{"formula": "ordered Ge0.25Si0.75", "sg": "P-4m2", "case": "under 1.5 GPa pressure", "xc": "PET-MAD-S 1.6 (machine-learned potential)", "mean atomic volume [Å3/atom]": 20}
{"formula": "Au2RhHf", "sg": "P4/mmm", "xc": "PBEsol+SOC", "density of states within about 0.2 eV of the Fermi energy [states/eV per atom]": 0.866, "mean carrier speed at the Fermi energy [10⁵ m/s]": 2.539}
{"formula": "Ge5Si", "sg": "P3m1", "xc": "DFT (PBEsol)", "calculated bandgap energy [eV]": 0.3}
{"formula": "magnesium boronitride", "sg": "P4/mmm", "xc": "rSCAN", "mean atomic volume [Å3/atom]": 11, "experiment": "Mg3BN3 (P63/mmc): volume 12.46 Å³/atom (diffraction)"}
{"formula": "Zn5MgTe6", "sg": "P3m1", "xc": "r2SCANh", "calculated lowest direct bandgap [eV]": 2.379}
{"formula": "bixbyite gallium sesquioxide", "xc": "OFR2", "mean atomic volume [Å3/atom]": 10, "experiment": "Ga2O3 (C2/m): volume 10.44 Å³/atom (273 K, diffraction)"}
{"formula": "AgSnBi", "sg": "F-43m", "xc": "r2SCAN meta-GGA", "remark": "without LO-TO splitting", "ω_max(Γ) [cm-1]": 102}
{"formula": "RuTiSi", "sg": "I4mm", "xc": "DFT (PBEsol)", "density of states within about 0.2 eV of the Fermi energy [states/eV per atom]": 0.725, "mean carrier speed at the Fermi energy [10⁵ m/s]": 2.461, "ħω_p (directional average) [eV]": 3.172, "ab-plane unscreened plasma frequency [eV]": 3.002, "Drude plasma energy ħω_p along the c axis [eV]": 3.489, "product of resistivity and electron mean free path, averaged over directions [10⁻¹⁶ Ω m²]": 16.17}
{"formula": "BiAuCsRb", "sg": "Ama2", "xc": "DFT (PBEsol)", "Debye temperature Θ_D from the average sound velocity [K]": 84.58}
{"formula": "MgZnSe2", "sg": "R3m", "case": "+1.5% biaxial strain in the (0001) plane", "xc": "optPBE-vdW", "calculated bandgap energy [eV]": 1.4}
{"formula": "TbRu2B2", "sg": "I4/mmm", "case": "-0.5% uniaxial strain along [110]", "xc": "PBEsol+SOC", "density of states within about 0.2 eV of the Fermi energy [states/eV per atom]": 1.684, "maximum atom-resolved spin moment [μ_B]": 5.759, "highest atom-resolved orbital moment m_L in absolute value [μ_B]": 1.476}
{"formula": "Mg5Cd2O7", "sg": "R3m", "xc": "optB86b-vdW", "remark": "doubtful: it includes the strain energy of another functional's geometry", "E_form [eV per atom]": -2.3}
{"formula": "scheelite-type PbWO4", "sg": "I41/a", "xc": "r2SCAN+rVV10", "E_form [eV per atom]": -2.1, "experiment": "formation enthalpy -1121 kJ/mol (298 K, Kubaschewski's thermochemical tables)"}
{"formula": "AlBP2", "sg": "R3m", "xc": "N12-SX", "calculated lowest direct bandgap [eV]": 2.554}
{"formula": "VZn2Al", "sg": "P4/mmm", "xc": "r2SCAN+SOC", "E_form [eV per atom]": -0.2}
{"formula": "PdHf2N", "sg": "P6_3/mmc", "xc": "DFT (PBEsol)", "remark": "doubtful: two programs disagree under PBEsol", "E_form [eV per atom]": -1.2}
{"formula": "ZnCu3N", "sg": "Pm-3m", "xc": "SCAN", "calculated bandgap energy [eV]": 0.0}
{"formula": "Al9CuRu2", "sg": "P-3m1", "xc": "HSE06 hybrid DFT", "density of states within about 0.4 eV of the Fermi energy [states/eV per atom]": 0.261, "shear modulus (VRH average) [GPa]": 69.23, "E_Hill [GPa]": 178.2, "C11 [GPa]": 250.3, "C12 [GPa]": 99.55, "C13 [GPa]": 86.14}
{"formula": "Ga2Fe2YC", "sg": "P4/mmm", "xc": "SOGGA", "minimum optical phonon frequency ω_min at the Γ point (imaginary modes negative) [cm-1]": 132.9}
{"formula": "Pt2Nb", "sg": "I4/mmm", "xc": "vdW-DF", "minimum optical phonon frequency ω_min at the Γ point (imaginary modes negative) [cm-1]": 102.0}
{"formula": "beryllium peroxide", "sg": "Pa-3", "xc": "r2SCAN+D3(BJ)-ATM", "static ε_r": 15}
{"formula": "Rb2KTcO4", "sg": "I-4", "xc": "r2SCAN+D3(BJ)-ATM", "remark": "without LO-TO splitting", "ω_max(Γ) [cm-1]": 806}
{"formula": "ZnW3", "sg": "Pm-3n", "xc": "r2SCAN meta-GGA", "room-temperature resistivity [μΩ cm]": 56}
{"formula": "PdAgNiSn2", "sg": "P3m1", "xc": "HSE06 hybrid DFT", "calculated bandgap energy [eV]": 0.0}